{"formula": "F-43m GaAs(110) on R-3m CaCN2(11-20), fit 2", "xc": "r2SCAN+rVV10", "work of separation (WoS) [J m⁻²]": 0.796, "minimum atom–atom distance between film and substrate [Å]": 2.07, "interface dipole [eV]": 1.99}
{"formula": "ordered Hf0.2Ti0.8C", "sg": "I4/mmm, No. 139", "xc": "DFT-r2SCAN", "magnetization M [μB/atom]": 0.00}
{"formula": "SnSb2Te4 in bilayer form", "xc": "r2SCAN+rVV10", "remark": "this method failed a lab check: work of separation", "reversible work of separation per unit interface area [J m⁻²]": 0.328}
{"formula": "PbSnO3/AgTaO3 heterojunction (substrate: KNb0.5Sb0.5O3(001))", "xc": "a dielectric-dependent hybrid + spin-orbit coupling", "remark": "this method failed a lab check: barrier for electrons", "CBM of the second layer relative to the first layer [eV]": 0.154}
{"formula": "Fm-3m Al(111) on R-3c Ga2O3(0001)", "xc": "r2SCAN+rVV10", "remark": "this method failed a lab check: work of separation", "work of separation (WoS) [J m⁻²]": 1.86}
{"formula": "C16 Zr2Ni", "sg": "I4/mcm, No. 140", "xc": "DFT-r2SCAN", "shear modulus [GPa]": 18, "elastic modulus [GPa]": 52, "experiment": "Zr2Ni (I4/mcm): Young's modulus 76.82 GPa (polycrystal, film, nanoindentation)"}
{"formula": "R-3m PtCoO2(01-12) on P42/mnm SnO2(110), fit 3", "xc": "r2SCAN+rVV10", "remark": "this method failed a lab check: work of separation", "work of separation (WoS) [J m⁻²]": 1.35}
{"formula": "interface between Sr and AlSb(110)", "xc": "r2SCAN with HSE06 band edges", "remark": "this method failed a lab check: a barrier's change between two contacts on one III–V crystal; this method failed a lab check: a barrier's change between two nitrides or other such compounds on Si or Ge", "barrier height Φ_Bn [eV]": 0.415, "barrier height Φ_Bp [eV]": 1.16}